Within r2SCAN, kappa-Al2O3 ((010)-plane biaxial strain: -2.4%) is found to have a lattice constant a of 4.718 Å, a lattice constant b of 8.477 Å, a lattice constant c of 8.718 Å, a density of 3.885 g/cm³, a mean distance to the nearest neighbour of 1.784 Å and a shortest distance from Al to its first shell of neighbours of 1.728 Å. In the lab, Al2O3 (Pna21) shows a = 4.844, b = 8.33, c = 8.955 Å (diffraction, on the paper's own axes). In the lab, unstrained Al2O3 (κ, Pna21) shows a density of 3.72 g/cm³.
the Ba-Al compound BaAl4 in I4/mmm, No. 139 was studied in PBEsol, where its lattice constant a equals 4.521 Å, its lattice constant c equals 11.22 Å, its density equals 3.551 g/cm³ and its mean distance to the nearest neighbour equals 2.835 Å. As measured, it has a = 4.539, c = 11.17 Å (tetragonal) and a density of 3.54 g/cm³ (X-ray density).
the hafnium molybdenum nitride HfMoN2 in P-6, No. 174 (+2% strain applied along the [0001] axis) was studied in PBE, where its lattice constant a equals 5.252 Å, its lattice constant c equals 5.977 Å, its density equals 10.55 g/cm³, its mean distance to the nearest neighbour equals 2.072 Å, its shortest distance from Mo to its first shell of neighbours equals 1.998 Å and its longest distance from Mo to its first shell of neighbours equals 2.199 Å.
Within PBEsol, Ba3B2As4 in P2_12_12_1, No. 19 (P = 2 GPa) is found to have a lattice constant a of 4.627 Å, a lattice constant b of 13.27 Å, a lattice constant c of 16.59 Å, a density of 4.781 g/cm³, a mean distance to the nearest neighbour of 2.278 Å and a shortest distance from B to its first shell of neighbours of 1.856 Å.
ZrTi9Ge6 in Amm2 (at 3 GPa) was studied in r2SCAN, where its lattice constant a equals 5.188 Å, its lattice constant b equals 13.27 Å, its lattice constant c equals 7.468 Å, its density equals 6.189 g/cm³, its mean distance to the nearest neighbour equals 2.582 Å and its shortest distance from Ge to its first shell of neighbours equals 2.557 Å.
Within PBEsol, the V-Pt-Ni compound VPtNi in Pmmm, No. 47 ((001)-plane biaxial strain: +1.5%) is found to have a lattice constant a of 2.696 Å, a lattice constant b of 3.645 Å, a lattice constant c of 7.886 Å, a density of 13.06 g/cm³, a mean distance to the nearest neighbour of 2.536 Å and a shortest distance from Ni to its first shell of neighbours of 2.436 Å.
Within LDA, the manganese oxide MnO in I-4m2, No. 119 ((001)-plane biaxial strain: +1.5%) is found to have a lattice constant a of 3.319 Å, a lattice constant c of 4.125 Å, a density of 5.184 g/cm³, a mean distance to the nearest neighbour of 1.954 Å, a shortest distance from O to its first shell of neighbours of 1.954 Å and a longest distance from O to its first shell of neighbours of 1.954 Å. In the lab, unstrained MnO (manganosite, Fm-3m) shows a density of 5.365 g/cm³ (from cell volume).
Within PBE, the Ni-In-Bi compound Ni2InBi in Pmn2_1, No. 31 ((010)-plane biaxial strain: +3%) is found to have a lattice constant a of 4.200 Å, a lattice constant b of 6.277 Å, a lattice constant c of 5.516 Å, a density of 10.07 g/cm³, a mean distance to the nearest neighbour of 2.676 Å and a shortest distance from In to its first shell of neighbours of 2.633 Å.